Calculated properties

r²SCAN gives YSc2InAlN5 (Imm2) a computed band gap of 1.20 eV.
PBE predicts that a 2D form of MnPtSe3S has a computed band gap of 0.39 eV.
HSE06 predicts that the (100) surface of theta-Al2O3 (C2/m) (11.6 Å film) has a computed band gap of 5.98 eV. In experiments on bulk Al2O3 (θ, C2/m), the band gap is 7.4 eV.
PBEsol gives GaInO3 (R-3) a computed band gap of 1.69 eV. Experiment gives GaInO3 (β-Ga2O3 type, C2/m) a band gap of 3.3 eV (approximate).
LDA predicts that a sheet of InAl2P3 (P3m1) (2 layers) has a computed band gap of 0.00 eV.
LDA gives a sheet of Sn2Ge2H a computed band gap of 0.00 eV.
PBEsol predicts that a sheet of VSnSe4 (C2/m) (2 layers) has a computed band gap of 0.00 eV.
RPBE predicts that the (100) facet of orthorhombic FeNiB2 (Pmn21) (9.2 Å film) (remark: doubtful) has a computed band gap of 0.00 eV.
PBEsol gives the (11-20) facet of hexagonal NbCu (P63/mmc) (4.0 Å film) a computed band gap of 0.00 eV.
HSE06 predicts that the (11-20) surface of Si2GeSn (P3m1) (4.1 Å film, hydrogen-capped) has a computed band gap of 3.46 eV.
PBEsol predicts that the (010) facet of monoclinic Hf4CN3 (C2/m) (4.8 Å film) has a computed band gap of 0.00 eV.
vdW-DF2 predicts that monoclinic ordered Na0.5Li0.5YSe2 (C2/m) has a computed band gap of 1.85 eV.
HSE06@PBE gives the (001) surface of MgTa2O6 (P42/mnm) (18.4 Å film) a computed band gap of 4.70 eV. In the lab, bulk MgTa2O6 (P42/mnm) shows a band gap of 4.28 eV (absorption edge in optical transmission).
PBE predicts that the (11-20) facet of rhombohedral ordered ZnSe0.2Te0.8 (R3m) (6.4 Å film) has a computed band gap of 1.85 eV.
PBEsol+D3(BJ) gives the (100) facet of rutile germanium dioxide (4.5 Å film) a computed band gap of 2.49 eV. In the lab, bulk GeO2 (rutile, P42/mnm) shows a band gap of 4.6 eV.
r²SCAN0 predicts that triclinic TiGeSi2N4O2 (P1) has a computed band gap of 5.26 eV.